Fe38O39 [P-1, no. 2]; r²SCAN+U; shear modulus: 62 GPa; Young's modulus: 167 GPa
Cu3ZnV4O14 [P1, no. 1], gap: own, wavelength: 193, period: 100, width: 30, height: 150; r²SCAN+U, with independent particles; film's refractive index n at 193 nm: 1.79; film's extinction coefficient k at 193 nm: 1.31
RaSn3O4 [P-62c, no. 190]; DFT-HSE06; energy of formation: -1.65 eV per atom
LaNbSi3 [I4mm, no. 107]; DFT-r2SCAN; density: 5.30 g/cm³; energy above competing phases: 414 meV/atom; cohesive energy: 5.14 eV/atom; states at Fermi level: 0.59 per eV per atom
Mo3Al8 [C2/m, no. 12]; DFT-r2SCAN; energy of formation: -0.37 eV per atom
Hg2BeTe3 [Cmc2_1, no. 36]; Boltzmann equation in r²SCAN; share of the lattice thermal conductivity that is tunnelling between modes in r2SCAN at 300 K: 11.02 %; ratio of the best direction's lattice thermal conductivity to the worst's at 300 K by the Boltzmann equation in r2SCAN: 1.30; lattice thermal conductivity in its worst direction at 300 K by the Boltzmann equation in r2SCAN: 0.64 W/(m K); mean width of the phonons, as a share of their frequency, in r2SCAN at 300 K: 4.7 %; mean lattice thermal conductivity at 300 K by the Boltzmann equation in r2SCAN: 0.73 W/(m K)
parawollastonite (CaSiO3) [P21/c]; DFT-r2SCAN; free path beyond which half of the heat is carried at 300 K by the Boltzmann equation in r2SCAN: 38.5 nm; share of the heat-carrying phonons' scattering that is by four-phonon collisions at 300 K by the Boltzmann equation in r2SCAN: 8.0 %
La4Mg3Rh2 [P2/m, no. 10]; DFT-r2SCAN; resistivity at 300 K of a square wire 8 nm wide in r2SCAN, with any correction for spin-orbit coupling: 73.2 μΩ cm; Drude lifetime of the electrons at 300 K in r2SCAN, with any correction for spin-orbit coupling: 7.7 fs; phonon-limited resistivity at 77 K by Ziman's formula in r2SCAN, with any correction for spin-orbit coupling: 19.53 μΩ cm; plasma energy in r2SCAN, with any correction for spin-orbit coupling: 2.63 eV; rise of the phonon-limited resistivity with temperature at 300 K: 0.343 % per K; ratio of the highest to the lowest resistivity by direction in r2SCAN, with any correction for spin-orbit coupling: 2.87
Zn2TiO4 [C2/m], (110) surface; DFT-r2SCAN; surface energy: 0.96 J/m²
K2ThS3 [C2/m, no. 12]; r²SCAN+rVV10; shear modulus: 22 GPa; Young's modulus: 55 GPa
galaxite (manganese(II) aluminate); DFT-HSE06; calculated least direct gap: 4.61 eV; density: 4.18 g/cm³; energy above competing phases: -38 meV/atom [experimental value: density = 4.08 g/cm³ (spinel, X-ray density)]
lithium aluminum diselenide (LiAlSe2) [I-42d, no. 122]; DFT-HSE06; calculated least direct gap: 3.97 eV [experimental value: LiAlSe2 (Pna21): band gap = 3.6 eV (powder, optical band gap)]